FeB2 (P6/mmm) by DFT (PBEsol) -> density of states within about 0.2 eV of the Fermi energy 0.647 states/eV per atom, Fermi-surface average of v_F 3.370 10⁵ m/s, spin polarization near E_F -46.70 %, largest atomic spin magnetic moment 0.576 μB
MgBeHg4Se6 (P3m1) by HSE06 hybrid DFT -> theoretical band-gap energy 0.42 eV
Pd2NiGa (P4/mmm) by PET-OMat-S (machine-learned potential) -> atomic volume 13.9 Å³ per atom
Ta6Mo (I4/mmm), at 1.5 GPa by r2SCAN meta-GGA -> ΔV/V -0.695 %
LiAg2PCl6 (R3) by rev-vdW-DF2 -> formation energy -0.85 eV per atom
CrBiO3 (Pm-3m) by HSE06 hybrid DFT (remark: not the ground state; doubtful: it includes the strain energy of another functional's geometry) -> formation energy -1.53 eV per atom
Hf2TiMo3C2 (P3m1) by DFT (PBEsol) -> formation energy -0.19 eV per atom
HfRhPb (Pnma) by HSE06 hybrid DFT -> density of states within about 0.4 eV of the Fermi energy 0.452 states/eV per atom
SnSi2 (P6_422) by DFT-LDA (remark: doubtful) -> density of states within about 0.2 eV of the Fermi energy 0.536 states/eV per atom
Cd3Zn2Se4Te (Imm2) by SevenNet-l3i5+D3(BJ) (machine-learned potential) (remark: without LO-TO splitting) -> top zone-centre optical mode 209 cm⁻¹
BaSrLa2N2O2 (R3m), R3m chemical order, 40% hetero-pairs by HSE06 hybrid DFT -> lattice parameter a 3.749 angstrom, c lattice constant 37.19 angstrom, mass per unit volume 6.192 g cm⁻³, mean nearest-neighbour distance 2.571 angstrom
MoTi2S4Se2 (P-3m1) by rev-vdW-DF2 (remark: doubtful) -> density of states within about 0.2 eV of the Fermi energy 0.366 states/eV per atom
C2Si3 (Imma), at 4.5 GPa by GFN1-xTB (tight binding) (remark: doubtful: it relaxed to a cell whose proportions differ from the given one's by over 8%) -> density of states within about 0.2 eV of the Fermi energy 0.206 states/eV per atom
MnTe2 (R-3m), (0001) in-plane biaxial strain of -2.4%, no out-of-plane cell relaxation by rev-vdW-DF2 -> density of states within about 0.2 eV of the Fermi energy 0.707 states/eV per atom, spin polarization near E_F -26.87 %, largest atomic spin magnetic moment 2.726 μB, strain energy 7.974 meV atom⁻¹, average in-plane stress (tensile positive) -2.065 GPa [measured: unstrained MnTe2 (cubic, Pa-3): ordered moment = 5 μB (for Mn, 4.2 K)]
Y2MnS4 (Fd-3m) by mBEEF -> theoretical band-gap energy 1.71 eV
SrRuSn3 (I4mm) by DFT (PBEsol) -> theoretical band-gap energy 0.00 eV
LuSe2 (C2/m) by PET-MAD-S 1.6 (machine-learned potential) -> atomic volume 26.6 Å³ per atom
URu2Si2 (I4/mmm) by DFT (PBEsol) (remark: not the ground state) -> density of states within about 0.4 eV of the Fermi energy 1.417 states/eV per atom, largest atomic spin magnetic moment 0.729 μB [measured: ordered moment = 0.03 μB (for U, low temperature ordered moment)]
Zr2InGe (P4/mmm) by PET-OMat-S (machine-learned potential) -> lowest q = 0 optical phonon frequency ν_opt (minus sign if imaginary) 78.27 cm⁻¹
B7N2P5 (I-4m2) by SG4 (remark: doubtful: the gap is so narrow that the bands may be inverted) -> hole effective mass m_h* harmonically averaged over directions 0.298 m_e
Ba2In3GaO8 (P3) by DFT (PBEsol) -> hole effective mass m_h* harmonically averaged over directions 0.876 m_e
Sn2S3 (C2/m) by DFT (PBEsol) -> atomic volume 23.8 Å³ per atom [measured: Sn2S3 (Pnma): volume = 23.34 Å³/atom (diffraction)]
CoPt7 (Fm-3m), -1% biaxial strain parallel to (001) by HSE06 hybrid DFT -> theoretical band-gap energy 0.00 eV
TaW3Mo4Ru4Pt4 (Immm) by HSE06 hybrid DFT -> theoretical band-gap energy 0.00 eV